First-principles data

1. In4Ga4Sb7As (space group Pm, No. 6): PET-MAD-S 1.6 (machine-learned potential) isotropic aggregate V_P 3.762 km s⁻¹, transverse wave speed c_T in a polycrystalline solid 2.097 km s⁻¹, θ_D from the mean sound velocity 220.9 K
2. body-centered cubic wolfram: PET-MAD-S 1.6 (machine-learned potential) isotropic aggregate V_P 4.578 km s⁻¹, transverse wave speed c_T in a polycrystalline solid 2.562 km s⁻¹, θ_D from the mean sound velocity 337.4 K [experimental value: longitudinal speed of sound 5.41 km/s (bulk (plate) velocity, drawn), transverse speed of sound 2.86 km/s (298 K), Debye temperature 310 K (bcc, 298 K)]
3. zinc-blende mercury(II) selenide (space group F-43m, No. 216): r2SCAN+D3(BJ) isotropic aggregate V_P 2.945 km s⁻¹, transverse wave speed c_T in a polycrystalline solid 1.251 km s⁻¹, θ_D from the mean sound velocity 136.5 K [experimental value: Debye temperature 151 K (from elastic constants, 10 MHz pulse-echo elastic constants)]
4. GaAlAsSb (space group Cm, No. 8): DFT (PBE) isotropic aggregate V_P 4.644 km s⁻¹, transverse wave speed c_T in a polycrystalline solid 2.690 km s⁻¹, θ_D from the mean sound velocity 297.3 K